PET-OMat-S (machine-learned potential) predicts that B2 PtAl (space group Pm-3m) has an average volume per atom of 14.8 Å³ per atom. GGA-PBE gives Fe₇Ni (space group Im-3m, No. 229) (-3% uniaxial strain along [110]) an average volume per atom of 11.4 Å³ per atom. GGA-PBE gives cubic Ba2BiTaO6 (space group Fm-3m) a unit-cell edge length a of 8.675 angstrom, a D_calc of 7.739 g/cc, an avg. NN distance rNN of 2.250 angstrom and a minimum pair distance r_min around Bi sites of 2.335 angstrom. rev-vdW-DF2 gives GeC (space group P63/mmc) (at 2 GPa) (remark: without LO-TO splitting) a highest optical phonon frequency at Γ of 855 1/cm. rev-vdW-DF2 gives WOTe (space group P-6m2, No. 187) (on the lattice of WOSe) a DOS within ~0.2 eV of EF of 0.387 states/eV per atom. MACE-MPA-0+D3(BJ) (machine-learned potential) gives MgZnO₂ (space group P3m1, No. 156) a ΔEf of -2.23 eV per atom. PET-OMat-S (machine-learned potential) gives Cd₂AsBr (space group R3m, No. 160) a C44 of 3.87 GPa. GGA-PBEsol gives TiTaO4 (space group P-4m2) a DOS within ~0.2 eV of EF of 0.743 states/eV per atom, a spin polarisation of the electronic states near the Fermi level of 81.58 % and a max. atomic spin moment ms of 0.666 Bohr magnetons. GGA-PBEsol predicts that cubic perovskite BaPbO₃ has a bulk modulus of 113 GPa. GGA-PBE predicts that Mg₃ZnO₄ (space group P2₁/m, No. 11) has a static dielectric constant κ of 13.9. r2SCAN meta-GGA gives PdNiGeSi (space group Pm) (-1% uniaxial strain along [100]) a unit-cell edge length a of 5.419 angstrom, a lattice constant b of 3.455 angstrom, a lattice parameter c of 11.98 angstrom, a D_calc of 7.874 g/cc, an avg. NN distance rNN of 2.362 angstrom and a shortest Pd–neighbor distance in the first coordination shell of 2.379 angstrom. GGA-PBE gives BaNiSnTe₄ (space group I-4, No. 82) a DOS within ~0.2 eV of EF of 0.415 states/eV per atom. WC predicts that LuScB2S6 (space group R-3) (remark: doubtful: it includes the strain energy of another functional's geometry) has a ΔEf of -1.13 eV per atom. GGA-PBE predicts that YSc₃Al₂N₆ (space group Cm, No. 8) (-1.5% uniaxial strain along [001]) has an electron effective mass of 0.29 m0. PET-MAD-S 1.6 (machine-learned potential) predicts that AsGaAlP₃ (space group Imm2, No. 44) has a lowest optical phonon frequency at Γ (imaginary shown as negative) of -53.00 1/cm. r2SCAN meta-GGA gives BaPbSn2O6 (space group Amm2) (-1% biaxial strain in the (001) plane) (remark: doubtful) a hole effective mass mh* harmonically averaged over directions of 1.407 m0. PBE+D3(BJ) gives V2S3Se (space group P3m1) a max. atomic spin moment ms of 0.326 Bohr magnetons. r2SCAN+rVV10 predicts that Sr₂BiNbO₆ (space group Amm2, No. 38) has a hole effective mass mh* harmonically averaged over directions of 1.292 m0. WC predicts that hcp Ir (space group P6₃/mmc, No. 194) (+3% biaxial strain in the (11-20) plane, other dimensions held) (remark: doubtful) has a mean magnitude of the group velocity on the Fermi surface of 4.850 10⁵ m/s. GGA-PBEsol predicts that HfN (space group P6₃mc, No. 186) has an average volume per atom of 14.5 Å³ per atom. In experiments on HfN (Fm-3m), the volume is 11.53 Å³/atom (diffraction). GGA-PBEsol predicts that Ge₂Si₅C (space group Pmm2, No. 25) (+1.8% shear strain between [010] and [001]) has a theoretical energy gap of 0.00 eV. EAM (force field) predicts that TiWAl₂ (space group P4/mmm, No. 123) has a bulk modulus of 108 GPa. GGA-PBE predicts that Al2PAs (space group R3m) has a unit-cell edge length a of 3.971 angstrom, a lattice parameter c of 19.46 angstrom, a D_calc of 2.995 g/cc, an avg. NN distance rNN of 2.410 angstrom, a shortest P–neighbor distance in the first coordination shell of 2.386 angstrom and a d_max from P to its first coordination shell of 2.414 angstrom. HSE06 hybrid DFT gives pre-perovskite PbTiO3 (space group I4/m) a theoretical energy gap of 3.47 eV.